Relaxed structures from a DFT study of interstitial Mo in Sb2S3 (Pnma)

They can include metastable forms and reference structures, such as a clean host or a free molecule. Learned potentials proposed many of the starting structures, and made any amorphous part.

A periodic cell (MoS36Sb24, charge +6), relaxed in r2SCAN+rVV10 with forces of up to 0.24 eV/Å left:
61
Lattice="0 0 -11.2231 0 -11.4668 0 -11.522 0 0" pbc="T T T"
Sb -11.481 -10.205 -11.185
Sb -9.604 -6.822 -10.402
Sb -1.764 -6.805 -10.41
S -9.549 -1.465 -10.264
S -1.989 -1.456 -10.26
S -5.773 -1.481 -10.122
Sb -5.692 -6.812 -9.739
S -9.478 -9.094 -9.502
S -1.928 -9.09 -9.524
S -5.691 -9.164 -9.247
Sb -0.005 -2.542 -9.14
Sb -7.793 -2.597 -8.827
Sb -3.737 -2.59 -8.833
S -11.454 -6.213 -8.67
S -7.66 -6.183 -8.432
S -3.737 -6.188 -8.418
S -11.515 -0.612 -7.428
S -7.695 -0.582 -7.373
S -3.819 -0.574 -7.367
Sb -11.444 -8.36 -7.192
Sb -3.706 -8.455 -7.121
Sb -7.675 -8.445 -7.119
S -9.639 -3.508 -6.671
S -5.748 -3.475 -6.692
S -1.872 -3.496 -6.674
S -5.678 -7.371 -5.87
S -9.585 -7.219 -5.914
S -1.783 -7.219 -5.916
Sb -9.591 -1.187 -5.715
Sb -1.949 -1.182 -5.712
Sb -5.768 -1.284 -5.525
Sb -3.7 -4.549 -5.167
Sb -7.83 -4.557 -5.145
Sb -0.001 -4.752 -4.793
S -7.733 -10.102 -4.642
S -3.722 -10.101 -4.614
S -11.47 -10.051 -4.53
S -3.835 -2.399 -3.961
S -7.673 -2.405 -3.945
S -11.498 -2.474 -3.651
Sb -5.724 -8.957 -3.604
Sb -9.567 -8.87 -3.388
Sb -1.851 -8.854 -3.396
S -5.74 -5.469 -3.305
S -9.548 -5.347 -3.202
S -1.943 -5.344 -3.203
S -5.726 -10.854 -1.786
Sb -9.644 -3.261 -1.849
Sb -1.897 -3.287 -1.811
S -9.507 -10.822 -1.712
S -1.907 -10.792 -1.711
Mo -5.741 -6.3 -1.292
S -3.888 -7.766 -1.065
Sb -5.738 -2.782 -1.115
S -7.531 -7.787 -1.018
S -11.456 -7.865 -0.886
S -7.341 -4.555 -0.454
S -4.078 -4.521 -0.464
S -11.51 -4.252 -0.438
Sb -7.607 -10.262 -0.07
Sb -3.823 -10.202 -0.076

A periodic cell (MoS36Sb24, charge +2, atomic moments summing to 1.7 μB), relaxed in r2SCAN+rVV10 with forces of up to 0.14 eV/Å left:
61
Lattice="0 0 -11.2231 0 -11.4668 0 -11.522 0 0" pbc="T T T"
Sb -3.869 -10.195 -11.184
Sb -5.711 -6.808 -10.458
Sb -1.955 -6.833 -10.486
S -5.823 -1.409 -10.173
S -1.936 -1.399 -10.18
S -9.64 -1.368 -10.067
Sb -9.601 -6.785 -9.718
S -5.798 -9.089 -9.525
S -1.904 -9.09 -9.507
S -9.616 -9.144 -9.308
Sb -3.871 -2.532 -9.013
Sb -0.045 -2.492 -8.854
Sb -7.708 -2.494 -8.843
S -3.851 -6.216 -8.695
S -7.615 -6.207 -8.412
S -0.065 -6.203 -8.412
S -3.866 -0.573 -7.324
S -7.683 -0.542 -7.27
S -0.046 -0.545 -7.276
Sb -3.835 -8.306 -7.235
Sb -7.599 -8.485 -7.105
Sb -0.068 -8.471 -7.114
S -9.616 -3.477 -6.608
S -5.754 -3.495 -6.57
S -1.971 -3.491 -6.562
S -9.582 -7.421 -5.953
S -5.71 -7.219 -5.911
S -1.967 -7.218 -5.918
Sb -5.778 -1.213 -5.612
Sb -1.949 -1.209 -5.621
Sb -9.622 -1.289 -5.483
Sb -7.659 -4.684 -4.936
Sb -0.059 -4.682 -4.927
Sb -3.854 -4.639 -4.846
S -3.875 -10.066 -4.555
S -7.638 -10.025 -4.607
S -0.118 -10.014 -4.612
S -11.475 -2.468 -3.806
S -7.765 -2.472 -3.808
S -3.864 -2.413 -3.725
Sb -9.636 -8.814 -3.478
Sb -5.763 -8.848 -3.403
Sb -1.978 -8.849 -3.391
S -9.627 -5.711 -3.4
S -5.803 -5.304 -3.104
S -1.9 -5.3 -3.106
S -9.629 -10.883 -1.859
S -1.91 -10.816 -1.754
S -5.81 -10.799 -1.738
Sb -5.757 -3.254 -1.698
Sb -1.919 -3.246 -1.689
Sb -9.606 -3.059 -1.449
S -11.472 -7.747 -1.156
S -7.772 -7.745 -1.178
Mo -9.608 -5.834 -1.029
S -3.845 -7.874 -0.921
S -3.833 -4.268 -0.335
Sb -11.495 -10.099 -0.191
Sb -7.771 -10.076 -0.179
S -11.467 -4.344 -0.238
S -7.761 -4.33 -0.236

A periodic cell (MoS36Sb24), relaxed in r2SCAN+rVV10 with forces of up to 0.19 eV/Å left:
61
Lattice="0 0 -11.2231 0 -11.4668 0 -11.522 0 0" pbc="T T T"
S -3.461 -4.534 -11.166
Sb -9.609 -6.928 -10.529
Sb -5.773 -6.924 -10.549
Sb -1.954 -6.914 -10.487
S -9.567 -1.549 -10.184
S -5.735 -1.502 -10.205
S -1.93 -1.53 -10.079
S -1.879 -9.282 -9.541
S -9.572 -9.191 -9.54
S -5.711 -9.214 -9.547
Sb -7.609 -2.736 -9.005
Sb -3.81 -2.759 -8.921
Sb -0.047 -2.751 -8.907
S -11.491 -6.287 -8.752
S -7.648 -6.289 -8.777
S -3.769 -6.353 -8.719
S -11.478 -0.649 -7.47
S -7.695 -0.633 -7.526
S -3.86 -0.594 -7.447
Sb -11.515 -8.362 -7.297
Sb -7.597 -8.33 -7.254
Sb -3.758 -8.371 -7.219
S -1.95 -3.535 -6.656
S -9.567 -3.581 -6.631
S -5.845 -3.49 -6.535
S -9.594 -7.28 -6.054
S -1.856 -7.252 -5.959
S -5.646 -7.206 -6.008
Sb -9.65 -1.246 -5.807
Sb -5.701 -1.136 -5.796
Sb -1.951 -1.269 -5.623
Sb -7.896 -4.834 -4.953
Sb -4.046 -4.512 -4.841
S -7.658 -9.892 -4.697
Sb -0.084 -4.693 -4.735
S -11.481 -10.074 -4.63
S -3.844 -10.071 -4.61
S -0.017 -2.338 -4.016
S -3.862 -2.215 -3.966
S -7.711 -1.497 -3.536
Sb -5.737 -8.901 -3.37
Sb -9.61 -8.837 -3.442
Sb -1.897 -8.982 -3.349
S -9.571 -5.305 -3.068
S -1.961 -5.245 -3.052
S -5.945 -5.066 -3.003
Mo -7.958 -3.404 -2.621
S -1.873 -11.002 -1.831
S -9.528 -10.855 -1.845
S -5.718 -10.925 -1.832
Sb -1.919 -3.307 -1.386
Sb -10.224 -2.289 -1.355
Sb -5.62 -3.01 -1.315
S -11.469 -8.05 -1.117
S -7.615 -8.009 -1.053
S -3.777 -8.045 -1.073
S -11.414 -4.293 -0.332
S -7.465 -4.306 -0.279
Sb -11.493 -10.293 -0.107
Sb -7.603 -10.287 -0.087
Sb -3.775 -10.283 -0.043

A periodic cell (MoS36Sb24), relaxed in r2SCAN+rVV10 with forces of up to 0.13 eV/Å left:
61
Lattice="0 0 -11.2231 0 -11.4668 0 -11.522 0 0" pbc="T T T"
Sb -5.785 -6.969 -10.573
Sb -1.901 -6.96 -10.483
Sb -9.672 -6.944 -10.457
S -5.831 -1.382 -10.074
S -9.925 -1.228 -9.993
S -1.742 -1.235 -10.004
S -5.817 -9.281 -9.649
S -9.568 -9.318 -9.471
S -2.092 -9.315 -9.487
Mo -0.108 -10.731 -9.295
Sb -0.079 -2.774 -8.895
S -3.863 -6.364 -8.801
S -7.721 -6.315 -8.784
Sb -7.779 -2.405 -8.794
Sb -3.916 -2.443 -8.765
S -0.032 -6.528 -8.738
Sb -11.217 -8.796 -7.401
S -0.059 -0.728 -7.301
S -7.746 -0.442 -7.269
S -3.835 -0.448 -7.296
Sb -3.848 -8.379 -7.232
Sb -7.637 -8.171 -7
S -5.755 -3.364 -6.713
S -9.605 -3.45 -6.489
S -1.976 -3.469 -6.5
S -1.829 -7.483 -6.116
S -5.632 -7.099 -5.923
S -9.194 -6.921 -5.587
Sb -5.793 -1.163 -5.558
Sb -1.976 -1.167 -5.532
Sb -9.547 -1.172 -5.447
Sb -0.037 -4.564 -4.854
Sb -7.756 -4.636 -4.797
Sb -3.915 -4.599 -4.782
S -0.011 -10.038 -4.657
S -7.725 -9.988 -4.607
S -3.93 -10.041 -4.592
S -3.921 -2.315 -3.823
S -0.038 -2.317 -3.827
S -7.684 -2.216 -3.821
Sb -1.966 -8.815 -3.657
Sb -9.598 -8.766 -3.5
Sb -5.789 -8.894 -3.228
S -1.97 -5.207 -3.07
S -5.794 -5.238 -2.963
S -9.593 -5.125 -3.038
S -9.655 -10.987 -1.994
S -1.95 -10.963 -1.996
S -5.825 -11.008 -1.882
Sb -1.946 -3.168 -1.583
Sb -9.59 -3.091 -1.552
Sb -5.774 -3.188 -1.503
S -0.032 -7.897 -1.2
S -7.74 -8.108 -1.1
S -3.886 -8.095 -1.107
Sb -0.04 -10.247 -0.655
S -11.512 -4.222 -0.301
S -7.732 -4.19 -0.211
S -3.812 -4.211 -0.227
Sb -7.662 -10.378 -0.136
Sb -3.864 -10.321 -0.037

A periodic cell (MoS36Sb24, charge -3, atomic moments summing to 0.9 μB), relaxed in r2SCAN+rVV10 with forces of up to 0.13 eV/Å left:
61
Lattice="0 0 -11.2231 0 -11.4668 0 -11.522 0 0" pbc="T T T"
S -0.004 -4.524 -11.191
Sb -5.773 -6.908 -10.607
Sb -9.674 -6.815 -10.618
Sb -1.846 -6.782 -10.607
S -5.779 -1.623 -10.112
S -9.706 -1.565 -10.041
S -1.847 -1.535 -10.008
S -5.757 -9.197 -9.661
S -9.601 -9.2 -9.594
S -1.942 -9.195 -9.597
S 0.001 -6.384 -8.773
S -7.645 -6.289 -8.824
S -3.874 -6.271 -8.826
Sb -0.019 -2.888 -8.835
Sb -3.873 -2.696 -8.753
Sb -7.65 -2.733 -8.682
Sb -3.859 -8.333 -7.369
S -7.637 -0.61 -7.398
S -3.881 -0.607 -7.404
Sb -11.508 -8.458 -7.319
Sb -7.618 -8.34 -7.33
S -11.508 -0.727 -7.334
S -5.754 -3.522 -6.677
S -9.593 -3.554 -6.45
S -1.886 -3.549 -6.427
S -9.544 -7.269 -6.12
S -1.939 -7.27 -6.119
S -5.737 -7.213 -6.038
Sb -5.745 -1.258 -5.701
Sb -9.673 -1.279 -5.506
Sb -1.815 -1.272 -5.482
S -7.722 -10.016 -4.659
S -0.035 -9.902 -4.695
Sb -11.518 -4.96 -4.698
S -3.879 -10.019 -4.65
Sb -3.749 -4.677 -4.593
Sb -7.772 -4.698 -4.517
S -7.68 -2.386 -3.792
S -3.822 -2.367 -3.822
S -11.511 -1.726 -3.671
Sb -9.609 -8.803 -3.467
Sb -1.992 -8.799 -3.46
Sb -5.795 -8.906 -3.385
S -9.755 -5.371 -2.897
S -1.765 -5.361 -2.933
S -5.734 -5.251 -2.919
Mo -0.02 -3.643 -2.225
S -5.771 -10.976 -1.903
S -9.639 -10.841 -1.892
S -1.886 -10.837 -1.898
Sb -5.742 -3.147 -1.309
S -7.691 -8.052 -1.154
S -3.837 -8.055 -1.18
Sb -9.222 -2.351 -1.199
Sb -2.296 -2.34 -1.236
S -11.519 -7.984 -1.071
S -7.724 -4.273 -0.282
S -3.734 -4.257 -0.272
Sb -7.714 -10.333 -0.177
Sb -3.813 -10.322 -0.173
Sb -0.006 -10.249 -0.036

A periodic cell (MoS36Sb24, charge -4, atomic moments summing to 1.7 μB), relaxed in r2SCAN+rVV10 with forces of up to 0.11 eV/Å left:
61
Lattice="0 0 -11.2231 0 -11.4668 0 -11.522 0 0" pbc="T T T"
Sb -9.476 -6.813 -10.598
Sb -5.696 -6.871 -10.536
Sb -1.816 -6.679 -10.415
S -1.964 -1.57 -10.106
S -5.843 -1.471 -9.981
S -9.662 -1.409 -10.025
S -9.467 -9.136 -9.673
S -5.786 -9.19 -9.614
S -1.818 -9.154 -9.321
Sb -0.117 -2.78 -8.815
S -7.622 -6.322 -8.693
Sb -3.795 -2.758 -8.715
S -11.464 -6.263 -8.639
S -3.784 -6.317 -8.607
Sb -7.736 -2.682 -8.584
S -0.009 -0.656 -7.458
Sb -3.703 -8.459 -7.364
Sb -0.031 -8.459 -7.431
S -3.907 -0.579 -7.433
S -7.741 -0.56 -7.327
Sb -7.653 -8.43 -7.208
S -1.942 -3.514 -6.829
S -5.81 -3.447 -6.682
S -9.632 -3.501 -6.626
S -1.845 -7.385 -6.003
S -5.75 -7.256 -6.022
S -9.448 -7.141 -6.027
Sb -1.786 -1.169 -5.667
Sb -5.632 -1.222 -5.564
Sb -9.546 -1.21 -5.531
S -0.329 -10.378 -4.949
Sb -7.8 -4.701 -4.754
S -8.013 -10.063 -4.749
Sb -0.05 -4.656 -4.71
S -3.959 -10.08 -4.618
Sb -3.936 -4.67 -4.638
S -7.732 -2.346 -3.94
S -3.905 -2.326 -3.912
S -0.086 -2.332 -3.914
Sb -1.915 -9.095 -3.66
Sb -9.692 -8.331 -3.749
Sb -5.18 -7.963 -3.612
S -9.695 -5.304 -3.126
S -5.852 -5.196 -3.067
S -1.994 -5.251 -3.031
Mo -7.44 -9.246 -2.457
S -9.51 -10.811 -1.908
S -5.68 -11.023 -1.822
S -1.867 -10.978 -1.829
Sb -1.972 -3.265 -1.19
S -7.58 -7.327 -1.124
Sb -9.167 -2.409 -1.062
S -11.487 -7.891 -0.987
Sb -6.252 -2.483 -1.015
S -3.76 -8.023 -0.943
Sb -3.757 -10.346 -0.18
Sb -11.324 -10.187 -0.169
S -0.104 -4.425 -0.179
S -3.73 -4.477 -0.061
S -7.79 -4.264 -0.131
Sb -7.538 -10.472 -0.008

A periodic cell (MoS36Sb24, charge +2, atomic moments summing to 1.7 μB), relaxed in r2SCAN+rVV10 with forces of up to 0.11 eV/Å left:
61
Lattice="0 0 -11.2231 0 -11.4668 0 -11.522 0 0" pbc="T T T"
Sb -9.589 -6.979 -10.586
Sb -5.738 -6.971 -10.503
Sb -1.927 -6.965 -10.419
S -9.637 -1.409 -10.06
S -5.582 -1.215 -10.014
S -2.167 -1.212 -10.02
S -9.608 -9.301 -9.657
S -5.864 -9.303 -9.532
S -1.906 -9.315 -9.428
Mo -3.91 -10.796 -9.321
Sb -3.876 -2.653 -8.87
S -7.671 -6.373 -8.81
S -11.514 -6.326 -8.775
S -3.856 -6.452 -8.727
Sb -7.752 -2.455 -8.698
Sb -0.033 -2.4 -8.735
Sb -3.62 -8.584 -7.286
S -7.655 -0.432 -7.274
Sb -7.677 -8.355 -7.207
S -3.853 -0.638 -7.245
S -0.048 -0.415 -7.249
Sb -11.416 -8.2 -7.013
S -9.597 -3.33 -6.757
S -5.777 -3.43 -6.511
S -1.895 -3.428 -6.476
S -5.685 -7.372 -6.071
S -9.448 -7.095 -5.923
S -1.531 -6.961 -5.669
Sb -9.613 -1.117 -5.593
Sb -5.835 -1.179 -5.457
Sb -1.805 -1.192 -5.363
Sb -3.852 -4.551 -4.874
Sb -0.05 -4.641 -4.797
S -3.81 -9.962 -4.679
Sb -7.703 -4.604 -4.729
S -11.491 -9.977 -4.605
S -7.743 -10.017 -4.61
S -7.733 -2.293 -3.83
S -3.854 -2.328 -3.8
S -11.484 -2.248 -3.803
Sb -5.776 -8.785 -3.624
Sb -1.859 -8.737 -3.5
Sb -9.595 -8.873 -3.268
S -5.782 -5.223 -3.069
S -1.888 -5.167 -3.059
S -9.591 -5.223 -2.982
S -5.764 -10.979 -2.06
S -1.915 -10.998 -2.048
S -9.619 -10.991 -1.87
Sb -5.75 -3.201 -1.55
Sb -1.887 -3.15 -1.558
Sb -9.584 -3.218 -1.44
S -3.829 -7.928 -1.239
S -7.666 -8.094 -1.086
S -0.036 -8.101 -1.077
Sb -3.838 -10.277 -0.752
S -3.81 -4.264 -0.271
S -7.613 -4.25 -0.196
S -0.029 -4.238 -0.206
Sb -11.456 -10.367 -0.125
Sb -7.701 -10.356 -0.091

A periodic cell (MoS36Sb24), relaxed in r2SCAN+rVV10 with forces of up to 0.16 eV/Å left:
61
Lattice="0 0 -11.2231 0 -11.4668 0 -11.522 0 0" pbc="T T T"
Sb -5.912 -6.764 -11.036
Sb -1.839 -6.926 -10.539
Sb -9.608 -6.896 -10.442
Mo -4.489 -8.975 -10.232
S -5.875 -1.531 -10.127
S -1.975 -1.465 -10.091
S -9.692 -1.397 -10.123
S -2.083 -9.245 -9.707
S -9.576 -9.181 -9.556
S -3.973 -6.769 -9.062
S -7.644 -6.276 -8.871
Sb -3.896 -2.614 -8.853
S -0.035 -6.257 -8.789
Sb -7.82 -2.576 -8.845
Sb -0.022 -2.557 -8.845
S -5.551 -9.878 -8.546
Sb -7.677 -8.224 -7.26
S -7.786 -0.568 -7.328
S -3.856 -0.619 -7.308
S -0.049 -0.537 -7.324
Sb -0.023 -8.246 -7.104
Sb -3.69 -8.424 -6.89
S -5.828 -3.45 -6.562
S -1.949 -3.452 -6.541
S -9.65 -3.443 -6.518
S -9.605 -7.096 -6.024
S -5.688 -7.113 -6.047
S -1.82 -6.971 -5.881
Sb -9.663 -1.155 -5.568
Sb -5.833 -1.185 -5.592
Sb -1.927 -1.188 -5.544
Sb -7.737 -4.536 -4.777
Sb -3.871 -4.525 -4.77
Sb -0.046 -4.542 -4.775
S -7.746 -9.94 -4.718
S -0.099 -9.925 -4.665
S -3.853 -9.895 -4.61
S -7.724 -2.269 -3.814
S -3.9 -2.254 -3.815
S -0.057 -2.256 -3.819
Sb -5.824 -8.774 -3.4
Sb -9.651 -8.975 -3.334
Sb -1.932 -8.815 -3.195
S -9.647 -5.162 -3.032
S -5.799 -5.137 -3.039
S -1.96 -5.129 -3.022
S -5.846 -11.022 -2.138
S -1.897 -10.991 -1.951
S -9.611 -11.001 -1.911
Sb -9.664 -3.097 -1.54
Sb -5.786 -3.1 -1.498
Sb -1.942 -3.101 -1.481
S -7.712 -7.964 -1.273
S -3.997 -7.948 -1.244
S -11.513 -8.078 -1.106
Sb -3.917 -11.303 -0.484
S -7.767 -4.184 -0.287
S -3.845 -4.219 -0.266
S -0.018 -4.239 -0.257
Sb -11.276 -10.35 -0.126
Sb -7.021 -10.053 -0.021

A periodic cell (MoS36Sb24, charge +6), relaxed in r2SCAN+rVV10 with forces of up to 0.26 eV/Å left:
61
Lattice="0 0 -11.2231 0 -11.4668 0 -11.522 0 0" pbc="T T T"
Sb -9.642 -7.002 -10.525
Sb -5.787 -6.987 -10.422
Sb -1.986 -6.956 -10.416
S -9.575 -1.482 -10.061
S -5.497 -1.224 -10.034
S -2.229 -1.189 -10.039
S -9.639 -9.338 -9.591
S -2.051 -9.421 -9.465
S -5.676 -9.436 -9.422
Sb -3.832 -2.961 -9.379
Mo -3.845 -10.912 -9.206
S -7.676 -6.404 -8.772
S -0.077 -6.379 -8.774
S -3.857 -6.344 -8.705
Sb -7.674 -2.451 -8.681
Sb -11.441 -2.469 -8.646
S -7.625 -0.388 -7.295
S -0.019 -0.381 -7.298
S -3.834 -0.276 -7.192
Sb -7.711 -8.346 -7.095
Sb -0.005 -8.327 -7.104
Sb -3.843 -8.239 -6.889
S -9.594 -3.265 -6.841
S -1.892 -3.322 -6.558
S -5.733 -3.33 -6.543
S -9.619 -7.155 -5.961
S -5.843 -7.098 -5.868
S -1.838 -7.097 -5.838
Sb -9.569 -0.987 -5.705
Sb -1.74 -1.172 -5.357
Sb -5.868 -1.182 -5.337
Sb -3.792 -4.447 -4.969
Sb -11.493 -4.546 -4.793
Sb -7.608 -4.545 -4.795
S -11.504 -9.988 -4.571
S -7.788 -9.987 -4.577
S -3.893 -9.833 -4.613
S -3.814 -2.254 -3.808
S -11.451 -2.227 -3.827
S -7.698 -2.234 -3.828
Sb -1.897 -8.763 -3.368
Sb -5.865 -8.747 -3.379
Sb -9.647 -8.845 -3.302
S -5.741 -5.156 -3.134
S -9.57 -5.126 -3.077
S -1.872 -5.148 -3.13
S -5.842 -11.012 -2.068
S -1.908 -11.021 -2.053
S -9.632 -10.985 -1.809
Sb -5.824 -3.148 -1.659
Sb -1.766 -3.139 -1.667
Sb -9.556 -3.202 -1.365
S -3.885 -8.039 -1.239
S -7.645 -8.107 -0.958
S -0.092 -8.114 -0.98
Sb -3.879 -10.394 -0.753
S -3.791 -4.26 -0.375
S -7.569 -4.288 -0.235
S -0.008 -4.275 -0.238
Sb -11.485 -10.383 -0.071
Sb -7.801 -10.393 -0.075

A periodic cell (MoS36Sb24, charge -3, atomic moments summing to 0.9 μB), relaxed in r2SCAN+rVV10 with forces of up to 0.14 eV/Å left:
61
Lattice="0 0 -11.2231 0 -11.4668 0 -11.522 0 0" pbc="T T T"
Sb -6.876 -9.923 -11.17
Sb -5.986 -6.712 -10.959
Sb -2.033 -6.987 -10.494
Mo -4.433 -8.806 -10.41
Sb -9.759 -6.909 -10.449
S -5.864 -1.542 -10.091
S -1.948 -1.528 -10.083
S -9.69 -1.401 -10.132
S -2.084 -9.271 -9.575
S -9.605 -9.177 -9.555
S -4.001 -6.588 -8.903
S -7.605 -6.342 -8.88
Sb -11.52 -2.624 -8.868
Sb -7.815 -2.604 -8.873
S -0.043 -6.21 -8.772
Sb -3.884 -2.669 -8.841
S -5.656 -9.679 -8.457
S -7.793 -0.6 -7.352
S -3.846 -0.644 -7.357
S -0.028 -0.588 -7.359
Sb -7.454 -8.305 -7.322
Sb -3.744 -8.383 -7.029
Sb -0.023 -8.17 -6.967
S -5.827 -3.459 -6.595
S -1.946 -3.471 -6.575
S -9.63 -3.472 -6.495
S -5.654 -7.13 -5.932
S -1.899 -6.938 -5.851
S -9.771 -6.989 -5.826
Sb -5.832 -1.174 -5.65
Sb -1.931 -1.198 -5.578
Sb -9.704 -1.129 -5.557
S -11.475 -10.047 -4.79
Sb -11.488 -4.626 -4.825
Sb -7.728 -4.558 -4.781
S -7.746 -10.067 -4.71
S -3.886 -9.986 -4.653
Sb -3.817 -4.556 -4.742
S -0.07 -2.271 -3.863
S -7.691 -2.283 -3.819
S -3.871 -2.258 -3.844
Sb -9.66 -9.031 -3.457
Sb -5.786 -8.876 -3.366
Sb -2.092 -8.872 -3.151
S -9.631 -5.125 -3.022
S -5.783 -5.138 -3.028
S -1.939 -5.135 -3.01
S -5.837 -11.108 -2.098
S -9.599 -10.983 -1.854
S -1.927 -11.004 -1.937
Sb -9.67 -3.01 -1.576
S -3.884 -7.931 -1.515
Sb -5.772 -3.083 -1.525
Sb -1.942 -3.094 -1.49
S -7.715 -7.908 -1.281
S -0.025 -8.055 -1.064
Sb -3.946 -11.218 -0.373
S -11.518 -4.216 -0.293
S -3.837 -4.244 -0.279
S -7.779 -4.135 -0.337
Sb -11.26 -10.321 -0.105

A periodic cell (MoS36Sb24, charge +1, atomic moments summing to 0.9 μB), relaxed in r2SCAN+rVV10 with forces of up to 0.14 eV/Å left:
61
Lattice="0 0 -11.2231 0 -11.4668 0 -11.522 0 0" pbc="T T T"
Sb -9.603 -6.918 -10.548
Sb -5.73 -7.003 -10.433
Sb -1.954 -6.989 -10.408
S -9.625 -1.364 -10.09
S -5.576 -1.256 -10.108
S -2.131 -1.271 -10.104
S -9.618 -9.263 -9.631
Mo -3.858 -10.942 -9.49
S -5.717 -9.264 -9.268
S -1.986 -9.276 -9.252
Sb -3.866 -2.694 -8.907
S -7.684 -6.345 -8.787
S -0.01 -6.328 -8.78
Sb -7.686 -2.431 -8.791
Sb -0.045 -2.419 -8.826
S -3.844 -6.241 -8.69
S -3.844 -0.646 -7.298
S -0.011 -0.457 -7.282
S -7.661 -0.445 -7.28
Sb -3.805 -8.293 -7.2
Sb -11.485 -8.287 -7.118
Sb -7.691 -8.295 -7.115
S -9.576 -3.393 -6.606
S -5.783 -3.436 -6.511
S -1.884 -3.438 -6.506
S -5.809 -7.152 -5.917
S -9.574 -7.064 -5.927
S -1.82 -7.128 -5.905
Sb -9.587 -1.153 -5.56
Sb -5.796 -1.165 -5.511
Sb -1.856 -1.169 -5.502
Sb -11.486 -4.555 -4.804
Sb -7.68 -4.559 -4.787
Sb -3.819 -4.543 -4.835
S -3.883 -9.91 -4.683
S -11.49 -9.962 -4.596
S -7.781 -9.965 -4.588
S -11.5 -2.274 -3.807
S -7.689 -2.281 -3.789
S -3.833 -2.302 -3.814
Sb -5.809 -8.789 -3.457
Sb -1.932 -8.798 -3.454
Sb -9.629 -8.838 -3.288
S -5.755 -5.2 -3.058
S -1.886 -5.19 -3.068
S -9.59 -5.188 -2.988
S -5.821 -11.003 -2.089
S -1.904 -11.005 -2.093
S -9.616 -10.926 -1.776
Sb -5.731 -3.183 -1.566
Sb -1.901 -3.183 -1.564
Sb -9.581 -3.177 -1.475
S -3.854 -7.974 -1.25
S -7.645 -8.05 -1.027
S -0.071 -8.063 -1.029
Sb -3.859 -10.366 -0.736
S -3.799 -4.279 -0.263
S -7.618 -4.212 -0.206
S -0.018 -4.224 -0.203
Sb -11.507 -10.303 -0.036
Sb -7.726 -10.305 -0.05

A periodic cell (MoS72Sb48, charge +4, atomic moments summing to 1.7 μB), relaxed in r2SCAN+rVV10:
121
Lattice="0 11.4668 -11.2231 0 -11.4668 -11.2231 -11.522 0 -11.2231" pbc="T T T"
Sb -9.56 -1.123 -28.17
S -7.768 1.429 -27.12
S -11.493 -2.285 -26.349
S -7.733 -2.321 -26.314
Sb -9.622 2.537 -25.779
S -9.658 -5.229 -25.516
S -9.571 6.23 -25.51
S -5.833 0.423 -24.563
S -9.654 0.479 -24.266
Sb -5.886 -3.147 -24.198
Sb -9.656 -3.214 -23.956
S -7.628 3.346 -23.463
Sb -3.87 1.071 -23.262
S -7.688 -4.223 -22.757
S -7.64 7.092 -22.733
Sb -11.444 -10.38 -22.498
Sb -7.82 1.083 -22.531
Sb -9.719 -6.981 -21.767
Sb -9.533 4.488 -21.782
Sb -5.706 4.422 -21.628
S -9.646 -1.507 -21.357
S -2.241 -1.248 -21.388
S -9.57 9.939 -21.353
S -5.611 -1.316 -21.304
S -9.694 -9.277 -20.784
S -9.551 2.199 -20.794
Sb -3.868 -2.963 -20.67
S -5.708 2.051 -20.677
Mo -3.9 0.418 -20.558
S -2.016 2.059 -20.58
Sb -7.625 8.861 -20.173
S -7.787 -6.28 -20.006
S -3.865 -6.254 -19.996
S -7.599 5.067 -19.993
S -11.457 5.189 -20.011
Sb -7.78 -2.55 -19.933
S -3.876 5.136 -19.866
Sb -11.411 8.922 -19.89
S -7.626 10.92 -18.659
S -7.719 -0.459 -18.576
S -0.007 -0.436 -18.584
Sb -7.744 -8.28 -18.459
S -3.848 -0.441 -18.464
Sb -11.488 3.18 -18.475
Sb -7.665 3.122 -18.318
Sb -0.042 3.108 -18.32
Sb -3.855 3.183 -18.182
S -9.572 -3.4 -17.98
S -9.687 8.094 -18.044
S -5.786 -3.415 -17.819
S -1.926 -3.375 -17.811
S -5.76 7.998 -17.836
S -9.657 -7.168 -17.177
S -5.817 -7.189 -17.226
S -1.895 -7.196 -17.233
S -9.574 4.295 -17.193
S -5.823 4.319 -17.063
S -1.901 4.316 -17.076
Sb -9.647 -1.143 -16.947
Sb -5.754 10.29 -16.9
Sb -5.861 -1.211 -16.701
Sb -1.824 -1.174 -16.678
Sb -3.845 6.951 -16.256
Sb -7.625 -4.575 -16.11
Sb -3.852 -4.55 -16.122
Sb -0.093 -4.57 -16.093
S -3.862 -9.949 -15.97
Sb -11.502 -4.645 -15.946
S -11.485 1.427 -15.893
Sb -7.712 6.827 -15.942
S -7.709 1.432 -15.764
S -0.025 1.443 -15.771
S -3.866 1.498 -15.749
S -7.717 -2.29 -15.127
S -3.855 -2.286 -15.105
S -3.861 9.126 -15.097
Sb -5.819 -8.852 -14.765
Sb -1.91 -8.853 -14.765
Sb -9.636 2.522 -14.539
Sb -5.797 2.562 -14.454
Sb -1.946 2.565 -14.452
S -5.764 -5.224 -14.379
S -1.929 -5.219 -14.376
S -5.812 6.228 -14.327
S -1.916 6.219 -14.33
S -1.899 -11.04 -13.329
S -9.612 0.472 -13.021
S -5.768 0.492 -13.012
S -1.954 0.495 -13.015
Sb -1.823 8.331 -13.023
Sb -5.763 -3.236 -12.763
Sb -9.581 -3.22 -12.735
Sb -1.942 -3.227 -12.745
S -3.867 -8.052 -12.519
S -3.862 3.427 -12.262
S -0.105 -8.128 -12.223
S -7.729 3.392 -12.239
S -0.003 3.401 -12.24
S -3.848 -4.384 -11.558
S -3.895 7.191 -11.644
S -0.055 -4.372 -11.509
S -0.036 7.265 -11.544
Sb -0.059 1.127 -11.255
Sb -3.869 1.159 -11.267
Sb -7.669 1.123 -11.247
Sb -5.839 4.552 -10.499
Sb -1.887 4.559 -10.505
Sb -2.022 -7.084 -10.37
S -5.728 -1.471 -10.219
S -1.958 -1.478 -10.224
S -5.801 2.286 -9.5
S -1.92 2.297 -9.499
Sb -3.845 -2.589 -8.943
Sb -0.053 -2.599 -8.943
S -0.117 -6.398 -8.755
S -3.846 -0.548 -7.416
S -0.076 -0.548 -7.43
Sb -3.855 3.17 -7.297
S -1.94 -3.472 -6.599
Sb -1.952 -1.173 -5.676
S -0.005 -2.343 -3.809
